Simulation summary

EAM (force field) run on fcc copper, uniaxial strain ε = -1% along [110] finished: atomic volume = 12 Å3/atom; vs observed: unstrained Cu (Fm-3m): volume = 11.58 Å³/atom (diffraction)